Simulation summary

compound & space group & case & method & V/N [Å^3/atom] & experiment \\
\hline
Si$_{3}$C & P3m1 & +2.4% biaxial strain parallel to (0001) & GFN1-xTB (tight binding) & 17 & - \\
TiZr$_{2}$HfO$_{8}$ & Cm & under an applied pressure of 4 GPa & DFT (PBE) & 13 & - \\
stannous chloride (SnCl$_{2}$) & P$\bar{3}$m1 & - & r2SCAN+rVV10 & 30 & SnCl2 (Pnma): volume = 26.49 Å³/atom (diffraction) \\
TaSbO$_{5}$ & I4mm & under an applied pressure of 4 GPa & PET-MAD-S 1.6 (machine-learned potential) & 18 & - \\